{"formula": "LiSi2", "sg": "I4/mcm", "xc": "DFT (PBEsol)", "crystallographic density Dx [g/cm³]": 2.560, "average nearest-neighbor distance ⟨dNN⟩ [Å]": 2.447, "length of lattice vector a [Å]": 5.982, "length of lattice vector c [Å]": 4.577, "mean Li-site bond distance (CN = 10) [Å]": 2.498}
{"formula": "TiTaSi4", "sg": "P21/m", "case": "(001) plane strained biaxially by +1%", "xc": "DFT-LDA", "calculated band gap [eV]": 0.00}
{"formula": "AlSb", "sg": "F-43m", "xc": "r2SCAN meta-GGA", "volume per atom [Å³/atom]": 29.5, "lab value": "volume 28.86 Å³/atom (diffraction)"}
{"formula": "Zn2SSe", "sg": "P-4m2", "case": "+2.4% biaxial strain in the (110) plane, other dimensions held", "xc": "revPBE+D3", "minimum optical phonon frequency ω_min at the Γ point (imaginary modes negative) [cm^-1]": 52.32}
{"formula": "CsPbBr2I", "sg": "P4/mmm", "case": "P4/mmm ordering", "xc": "HSE06 hybrid DFT", "calculated band gap [eV]": 1.87}
{"formula": "zinc tin diphosphide (ZnSnP2)", "sg": "P-4m2", "xc": "HSE06 hybrid DFT", "calculated lowest direct band-gap energy E_dir [eV]": 1.159, "lab value": "ZnSnP2 (chalcopyrite, I-42d): band gap 1.45 eV (300 K, direct, undoped)"}
{"formula": "Sr2HfSnO6", "sg": "I4/m", "xc": "HSE06@PBE", "calculated band gap [eV]": 5.97}
{"formula": "CsCl-type rhodium aluminide", "xc": "r2SCAN meta-GGA", "elastic tensor component C44 [GPa]": 122.4, "melting point [K]": 2658, "Voigt-Reuss-Hill Poisson ratio ν_VRH": 0.288, "longitudinal sound velocity vl (polycrystalline) [km/s]": 6.620, "polycrystalline transverse sound velocity [km/s]": 3.609, "elastic-constant Debye temperature TD [K]": 507.1, "lab value": "melting point 2333 K (phase-diagram study by thermal analysis)"}